Task: estimate the DFT (PBE) result for monoclinic Lu2TaNbO8 (space group C2).
Answer: volume 12.0 Å³ per atom

Q: What does DFT (PBEsol) give for CdHgSeTe (space group P3m1)?
A: The energy of formation is -0.30 eV per atom.

Task: estimate the PET-MAD-S 1.6 (machine-learned potential) result for fluorite-type CuAl2 (space group Fm-3m).
Answer: bulk modulus 101 GPa
Measurements on CuAl2 (I4/mcm) find a bulk modulus of 113.4 GPa (4.2 K, ultrasonic pulse-echo).

Q: What does HSE06@PBE give for trigonal Ga8As7P (space group P3m1) (-2.4% (0001) biaxial strain, out-of-plane dimension fixed)?
A: The theoretical band gap is 1.55 eV.

Q: What does DFT (LDA) give for rhombohedral Li7TaO6 (space group R3) (uniaxial [0001] strain of +1.5%)?
A: The theoretical band gap is 4.51 eV.

Task: estimate the DFT (PBEsol) result for monoclinic Zr4PtZn (space group C2/m) (uniaxial [100] strain of +2%).
Answer: volume 19.6 Å³ per atom

Task: estimate the MACE-MPA-0 (machine-learned potential) result for orthorhombic W2MoO9 (space group Cmmm) (under biaxial strain of +3% in the (001) plane).
Answer: volume 16.5 Å³ per atom

Task: estimate the WC result for rhombohedral chromium(III) selenide (under biaxial strain of +1.2% in the (0001) plane) (remark: doubtful).
Answer: density of states within about 0.2 eV of the Fermi level 0.182 states/eV per atom and spin polarisation near the Fermi level 96.58 %

Q: What does DFT (r2SCAN) give for Mn3Fe3GaGe (space group P4mm) (+0.75% biaxial strain in the (001) plane)?
A: The net moment is 2.03 μB per atom.

Task: estimate the MACE-MPA-0+D3(BJ) (machine-learned potential) result for alpha-Sr3P2O8 (space group R-3m) (-1% uniaxial strain along [11-20]).
Answer: volume 12.8 Å³ per atom
Experimentally, unstrained Sr3P2O8 (R-3m) has a volume of 12.76 Å³/atom (300 K, diffraction).

Q: What does DFT (LDA) give for monoclinic NaSb2 (space group C2/m)?
A: The volume is 30.7 Å³ per atom.

Q: What does DFT (PBEsol) give for orthorhombic HfZrTi2O8 (space group Cmm2) (uniaxial [100] strain of -1%)?
A: The theoretical smallest direct gap is 2.465 eV.

Task: estimate the DFT (PBEsol) result for orthorhombic W2GeSi3 (space group Amm2).
Answer: density of states within about 0.2 eV of the Fermi level 0.115 states/eV per atom

Q: What does MACE-MPA-0 (machine-learned potential) give for monoclinic Zr4VCr2N7 (space group C2/m) (remark: without LO-TO splitting)?
A: The top optical phonon is 538 cm⁻¹.

Q: What does GFN1-xTB (tight binding) give for 4H-silicon carbide (under biaxial strain of -1.6% in the (0001) plane)?
A: The theoretical smallest direct gap is 3.074 eV.
In experiments on unstrained SiC (cubic, F-43m), the smallest direct gap is 6.0 eV (300 K).

Q: What does DFT (r2SCAN) give for orthorhombic Si4C3Ge (space group Amm2) (+2% uniaxial deformation along [001], cell otherwise fixed)?
A: The density of states within about 0.2 eV of the Fermi level is 0.096 states/eV per atom, the energy relative to the unstrained cell is 4.445 meV/atom and the uniaxial stress, positive in tension is 5.701 GPa.